| Formula | Space group | Case | observed | Method | Remark | Result |
|---|---|---|---|---|---|---|
| PbLa2Te4 | I-42d, #122 | - | - | r2SCAN meta-GGA | - | V/N 33 A^3/atom |
| LiAlTa2O5 | P-6c2 | - | - | HSE06 hybrid DFT | - | calculated minimum direct band gap 1.59 eV |
| LiHoMgWN4 | Pna21 | - | - | r2SCAN meta-GGA | - | shear elastic modulus 33 GPa; Young's modulus (Y) 88 GPa |
| MgAl2As2Se | Imm2, #44 | temperature: 300 | - | Boltzmann equation in r²SCAN+rVV10 | - | isotropically averaged lattice contribution to the thermal conductivity at 300 K (vdW-corrected r2SCAN) 28.3 W/m-K; smallest eigenvalue of the κL tensor at 300 K (r2SCAN-BTE) 23.67 W/m-K; lattice thermal conductivity anisotropy ratio κ_max/κ_min at 300 K (BTE, r2SCAN) 1.43; r2SCAN BTE mode-averaged phonon linewidth normalized by frequency at 300 K 0.54 %; relative coherence contribution to the lattice thermal conductivity at 300 K (BTE, r2SCAN) 0.18 % |
| Sr2PaP3 | C2/m | - | - | r2SCAN meta-GGA | - | high-frequency dielectric constant ε∞ 9.90 |
| Be2Si6H11 | P-1, #2 | - | - | r²SCAN with independent particles and HSE06's gap, where absorption reaches 1 per μm | by direct transitions alone, 0.33 eV above the indirect gap | optical absorption edge taken at α = 1 μm⁻¹ 3.42 eV |
| Sr2Pd | Pnma, #62 | (001) slab | - | r2SCAN meta-GGA | - | surface formation energy 0.4 J m-2 |
| KTaO2 | R3m, #160 | - | - | HSE06 with spin-orbit coupling where it matters, at 300 K | - | m*_DOS,h (HSE06) 0.60 m₀ |
| orthorhombic BeSiN2 | Pna21 | - | - | r2SCAN meta-GGA | - | formation energy per atom -1.4 eV atom⁻¹ |
| DyScSb2 | R-3m, #166 | - | - | r2SCAN meta-GGA | - | phonon-limited resistivity at 300 K along the most conductive direction (r2SCAN) 18.84 uOhm cm; ρ_max/ρ_min over crystal directions in r2SCAN 1.02; phonon-limited electrical resistivity at 77 K from the Ziman formula 2.95 uOhm cm; r2SCAN phonon-limited TCR at 300 K 0.362 % per K; Drude relaxation time at 300 K (r2SCAN) 40.7 fs; plasma energy ħω_p (r2SCAN) 2.51 eV |
| Cu4B4TeSe7 | P1, #1 | - | - | r2SCAN meta-GGA | - | formation energy per atom -0.1 eV atom⁻¹ |
| diphosphorus trisulfide | P2/c, #13 | - | - | HSE06 hybrid DFT | - | calculated minimum direct band gap 2.87 eV |
| vaterite-type thulium orthoborate | C2/c, #15 | - | - | r2SCAN meta-GGA | - | density 7.25 g/cm3; ΔE vs. competing phases -56 meV per atom |
| BaAg8 | Cmcm, #63 | - | - | r2SCAN meta-GGA | - | formation energy per atom -0.1 eV atom⁻¹ |
| ZnAl2GeN4 | I-4 | temperature: 600, bands: hse06, doping: 21 | - | Boltzmann transport with scattering in proportion to the density of states (r²SCAN's bands fitted to HSE06's, with spin-orbit coupling) | - | Seebeck coefficient α with DOS-proportional scattering at a p-type doping level of 10²¹ cm⁻³ and 600 K 158 μV K⁻¹ |
| SrTa3O6 | Immm, #71 | - | - | r2SCAN meta-GGA | - | compression modulus 192 GPa |
| TbInF4 | P3m1, #156 | - | - | DD-r²SCANH | 4f levels left out | DD-r2SCANH minimum direct gap minus fundamental gap 0.29 eV |
| nickel(II) dichromate | Cmcm, #63 | temperature: 300 | - | r²SCAN+U | without scattering by spins | r2SCAN+U Boltzmann-transport lattice thermal conductivity κl along the highest-κ direction at 300 K 1.94 W/m-K; average κL at 300 K without isotope scattering (r2SCAN+U, phonon BTE) 1.43 W/m-K; a-axis lattice thermal conductivity κ_lat at 300 K (r2SCAN+U, phonon BTE) 1.94 W/m-K; lattice thermal conductivity along the b axis at 300 K (BTE, r2SCAN+U) 1.13 W/m-K; r²SCAN+U Boltzmann transport lattice thermal conductivity κ_lat along [001] at 300 K 1.21 W/m-K |
| YTa3O6 | P-62m | - | - | r2SCAN meta-GGA | - | density 9.51 g/cm3; ΔE vs. competing phases 47 meV per atom; cohesive energy 7.47 eV atom⁻¹ |
| NiNb2O6 | Pbcn | - | volume = 11.16 Å³/atom (diffraction) | r²SCAN+U | - | V/N 11 A^3/atom |
| MnBe2Al4 | Cmcm, #63 | - | - | r2SCAN meta-GGA | - | maximum local magnetic moment 1.51 μ_B; volume magnetization μ0M 0.18 T; magnitude of the spin polarisation of the Fermi-level density of states 30 %; energy by which FM order is favored over the best competing order 15 meV per magnetic atom |
| aluminium antimonide | P63mc, #186 | temperature: 300 | AlSb (F-43m): thermal conductivity = 0.56 W/(cm K) | r²SCAN+rVV10 | - | lattice thermal conductivity along [001] at 300 K obtained by solving the BTE with r2SCAN force constants 39.95 W/m-K |
| Zr5Al | P-6m2 | - | - | r2SCAN meta-GGA | - | V/N 22 A^3/atom |
| AsP7 | P3m1 | - | - | HSE06 hybrid DFT | - | calculated E_gap 2.1 eV |